r2SCAN+D4 predicts that AuGeTe [No. 60] has a G-modulus of 22 GPa and a Young's modulus of 57 GPa.

r2SCAN+rVV10 gives Y3GaTe2 [C2/m] a cell volume per atom of 28.3 Å³ per atom.

r2SCAN gives Ni$_4$Y$_3$Si$_4$ [No. 71] a G-modulus of 58 GPa and a Young's modulus of 150 GPa.

r2SCAN predicts that the (100) surface of In$_3$AsS$_2$ [No. 51] has an IP of 5.10 eV.

r2SCAN+rVV10 gives ordered InAs$_{0.2}$P$_{0.8}$ [No. 82] a B$_0$ of 68 GPa.

r2SCAN+rVV10 predicts that the (100) surface of Hf$_5$O$_2$ [No. 15] has a surface energy γ of 2.36 J/m².

the study of a defect (r2SCAN+rVV10, against HSE06's band edges) predicts that interstitial H in ZnTe [P6422] has a ΔE$_f$ of the defect at midgap under optimal growth conditions for its formation of 1.99 eV.

r2SCAN+rVV10 gives Rh2VTe2 [Pnma] a cell volume per atom of 20.2 Å³ per atom.

r2SCAN+U gives Li2NiW2O8 [P-1] a total magnetic moment per atom of 0.00 Bohr magnetons per atom.

r2SCAN predicts that Ru$_2$BiYO$_7$ [No. 74] has a total magnetic moment per atom of 0.00 Bohr magnetons per atom.

r2SCAN gives the (001) surface of Sn$_3$Fe$_2$Mn [No. 65] (remark: on the MnFe2Sn side of (001), next to Fe and Mn) an E$_{FS}$(H$_2$O dissociation, adjacent fragments, r²SCAN) of -1.56 eV.

r2SCAN predicts that Pb$_3$Y$_5$ [No. 193] has a G-modulus of 44 GPa and a Young's modulus of 107 GPa.

r2SCAN predicts that a Vac$_{\mathrm{O}}^{0}$ center in ordered Hf$_{0.5}$Ti$_{0.5}$O$_2$ [No. 2] (oxygen-rich environment) has an E$_{form}$ of 5.73 eV.

r2SCAN predicts that cubic HfO2 [Fm-3m] has a G-modulus of 123 GPa and a Young's modulus of 321 GPa. When HfO2 (P21/c) is measured, the shear modulus is 109.2 GPa (powder, sonic resonance at room temperature). When HfO2 (monoclinic, P21/c) is measured, the Young's modulus is 240 GPa (298 K).

r2SCAN+rVV10 gives the (100) surface of WO$_2$F$_2$ [No. 26] a surface energy γ of 0.03 J/m².

r2SCAN+rVV10 predicts that the (110) surface of chalcopyrite SnZnAs$_2$ [No. 122] (remark: on (110), with the saddle 0.75 eV below the gas) has an E$_a$(H$_2$S(g) dissociative adsorption, this run's XC functional) of 0.00 eV.

r2SCAN+rVV10 gives the (110) surface of Ga$_2$ZnGeN$_4$ [No. 31] a semi-local DFT ionization potential (IP) of 6.04 eV and an EA (semi-local DFT) of 3.72 eV.

r2SCAN predicts that the (100) surface of perovskite PbCaO$_3$ has a surface energy γ of 1.15 J/m².

PBEsol gives the (001) surface of Ru$_2$ZrY [No. 123] a work function of 2.57 eV.

r2SCAN+rVV10 predicts that Tl2Cu2Hf3Se8 [C2/m] has a total magnetic moment per atom of 0.00 Bohr magnetons per atom.

r2SCAN gives the (11$\bar{1}$) surface of MnCo$_4$S$_8$ [No. 12] (remark: on (11−1), next to Co and S) a r2SCAN H$_2$* dissociation barrier of 0.52 eV, a r2SCAN E$_{act}$ for surface dissociation of H$_2$ (gas-phase initial state) of 0.296 eV, an E$_{FS}$(H$_2$ dissociation, adjacent fragments, r²SCAN) of 0.11 eV and a r2SCAN saddle-point energy for H$_2$ dissociation of 0.30 eV.

r2SCAN predicts that the (010) surface of CaGaO$_4$B [No. 37] has an energy of adsorption of NH$_3$ at a metal or metalloid ion site of -0.74 eV.

vdW-DF3-opt2 gives NbTa$_2$Te$_6$ [No. 12] a crystallographic density D$_x$ of 8.60 g cm⁻³, an energy above the convex hull of competing phases of -4 meV per atom and an electronic DOS g(E$_F$) of 0.38 per eV per atom.

r2SCAN gives the (001) surface of MgSe2O5 [Pbcn] a surface energy γ of 0.31 J/m².